How well do first-principles methods describe ScB12 (Fm-3m)?

Lattice constant a. Calculations give 7.37 Å with DFT (PBEsol) and 7.403 Å with r2SCAN meta-GGA. In the lab it is 7.402 Å (UB12 type, single crystal, single-crystal X-ray diffraction) and 7.422 Å (UB12 type, X-ray powder diffraction).

Volume. Calculations give 7.752 Å³/atom with rSCAN, 7.638 Å³/atom with HISS, 7.743 Å³/atom with SCAN+rVV10, 7.849 Å³/atom with RPBE, 7.71 Å³/atom with DFT (PBEsol), 7.846 Å³/atom with LAK, 7.81 Å³/atom with PET-OMat-S (machine-learned potential), 7.522 Å³/atom with DFT-LDA, 7.82 Å³/atom with DFT (PBE), 7.725 Å³/atom with HSE06 hybrid DFT, 7.696 Å³/atom with WC, 7.782 Å³/atom with r2SCAN-L, 7.79 Å³/atom with r2SCAN meta-GGA and 7.814 Å³/atom with BEEF-vdW. Experiment gives 7.80 Å³/atom (diffraction).

Density. Calculations give 2.893 g/cm³ with DFT (PBEsol), 2.85 g/cm³ with DFT (PBE), 2.86 g/cm³ with r2SCAN meta-GGA and 2.87 g/cm³ with r2SCAN+rVV10. Experiment gives 2.836 g/cm³ (cubic, X-ray density).